Computed values

According to r²SCAN+U, LuMnO3 [P6_3cm] has a volume of 12.0 Å³/atom. In the lab, it shows a volume of 11.98 Å³/atom (diffraction).
At the r²SCAN+rVV10 level, Ba3GeO [Imma] shows a volume of 30.4 Å³/atom.
At the r2SCAN level, Pd4PtCu [P2/m] shows a volume of 14.5 Å³/atom.
According to r2SCAN, Sr2Zn4AlSn3 [P-4m2] has a volume of 23.2 Å³/atom.